Computed values

Crystal  Symmetry  Case  Functional  Remark  Result  measured
YNiAgZn  R3m  -  HSE  -  electronic density of states near the Fermi level (within about 0.2 eV) 0.467 states/eV per atom; ⟨v$_{F}$⟩ 6.394 10⁵ m/s  -
AlFeMnMo  P4mm, no. 99  -  r²SCAN  -  electronic density of states near the Fermi level (within about 0.2 eV) 0.400 states/eV per atom; ⟨v$_{F}$⟩ 2.677 10⁵ m/s  -
GeIrTi  P-6m2, no. 187  -  MS-B86bl  -  electronic density of states near the Fermi level (within about 0.2 eV) 0.654 states/eV per atom; ⟨v$_{F}$⟩ 4.316 10⁵ m/s  -
MnRhPtAl  F-43m  -  GGA-PBEsol  -  electronic density of states near the Fermi level (within about 0.2 eV) 0.505 states/eV per atom; ⟨v$_{F}$⟩ 4.388 10⁵ m/s; spin polarization near the Fermi level -16.33 %; largest on-site spin moment 3.716 Bohr magnetons  -
CaNi3Al2  P6/mmm  at 8 GPa  GGA-PBEsol  doubtful  electronic density of states near the Fermi level (within about 0.2 eV) 0.380 states/eV per atom  -
Cd$_{3}$InLa$_{6}$  Pmm2, no. 25  -  HISS  doubtful  electronic density of states near the Fermi level (within about 0.2 eV) 0.847 states/eV per atom  -
AsNiSc$_{2}$  Amm2, no. 38  -3% biaxial strain parallel to (001)  SCAN+rVV10  -  electronic density of states near the Fermi level (within about 0.2 eV) 0.526 states/eV per atom; ⟨v$_{F}$⟩ 3.164 10⁵ m/s; E$_{strain}$ 26.02 meV/atom; mean in-plane normal stress in the tension-positive convention -7.544 GPa  -
InSi$_{2}$Zr  P4/mmm, no. 123  keeping the ZrInAl$_{2}$ lattice  LAK  -  electronic density of states near the Fermi level (within about 0.2 eV) 0.480 states/eV per atom  -
rhombohedral LaFeO3  R-3c  -3% uniaxial strain along [0001]  PBEsol+SOC  -  electronic density of states near the Fermi level (within about 0.2 eV) 0.640 states/eV per atom; largest on-site spin moment 3.007 Bohr magnetons; maximum absolute site-resolved orbital moment m$_{orb}$ 0.060 Bohr magnetons  unstrained LaFeO3 (orthorhombic perovskite, Pnma): ordered moment = 4.6 μB (for Fe)
Ga$_{2}$PSb  R3m, no. 160  under uniaxial strain of +2.4% in the [0001] direction  LDA  -  electronic density of states near the Fermi level (within about 0.2 eV) 0.055 states/eV per atom  -
AuLaSb$_{2}$  P4/nmm, no. 129  -  r²SCAN+SOC  doubtful  electronic density of states near the Fermi level (within about 0.2 eV) 0.255 states/eV per atom  -
CGe$_{2}$Sn  R3m, no. 160  -  HSEsol  -  electronic density of states near the Fermi level (within about 0.2 eV) 0.019 states/eV per atom  -
Hg$_{4}$SSe$_{2}$Te  Cmmm, no. 65  keeping the Eu$_{4}$SSe$_{2}$Te lattice  r²SCAN  -  electronic density of states near the Fermi level (within about 0.2 eV) 0.667 states/eV per atom  -
AuCu  Pmmn, no. 59  -  HSE12s  doubtful: it relaxed to a cell whose proportions differ from the given one's by over 8%  electronic density of states near the Fermi level (within about 0.2 eV) 0.203 states/eV per atom; ⟨v$_{F}$⟩ 12.54 10⁵ m/s  -
LaMgRh$_{4}$  F-43m, no. 216  -  WC  -  electronic density of states near the Fermi level (within about 0.2 eV) 0.968 states/eV per atom  -
AgPd$_{6}$Pt  Fm-3m, no. 225  keeping the PtPd$_{6}$Cu lattice  GGA-PBEsol  -  electronic density of states near the Fermi level (within about 0.2 eV) 1.435 states/eV per atom  -
CrSi2-type Ge$_{2}$Ta  -  under an applied pressure of 10 GPa  HSE  -  electronic density of states near the Fermi level (within about 0.2 eV) 0.302 states/eV per atom  -
HfSi$_{2}$Ti$_{2}$Zr  Cm, no. 8  -  optB88-vdW  -  electronic density of states near the Fermi level (within about 0.2 eV) 0.518 states/eV per atom  -
Ag$_{3}$CuNi$_{2}$Sn$_{2}$  Amm2, no. 38  -  HSEsol  -  electronic density of states near the Fermi level (within about 0.2 eV) 0.334 states/eV per atom  -
C$_{2}$Ti$_{3}$  C2/m, no. 12  -  GGA-PBEsol  -  electronic density of states near the Fermi level (within about 0.2 eV) 0.418 states/eV per atom  -
CuMgTiZn  F-43m, no. 216  -  LDA  -  electronic density of states near the Fermi level (within about 0.2 eV) 0.524 states/eV per atom; ⟨v$_{F}$⟩ 4.151 10⁵ m/s  -
Cu6BSn2  Fm-3m  -  LDA  doubtful  electronic density of states near the Fermi level (within about 0.2 eV) 0.342 states/eV per atom  -
PtSnTe$_{6}$Ti  P3m1, no. 156  -  HSE06+D3(BJ)  -  electronic density of states near the Fermi level (within about 0.2 eV) 0.293 states/eV per atom; G$_{H}$ 22.44 GPa; polycrystalline Young's modulus (Hill) 59.05 GPa; single-crystal elastic constant C11 109.5 GPa; single-crystal elastic constant C12 43.77 GPa; single-crystal elastic constant C13 31.85 GPa  -
LaYGaAl  F-43m  -  LDA  -  electronic density of states near the Fermi level (within about 0.2 eV) 0.402 states/eV per atom; ⟨v$_{F}$⟩ 4.609 10⁵ m/s  -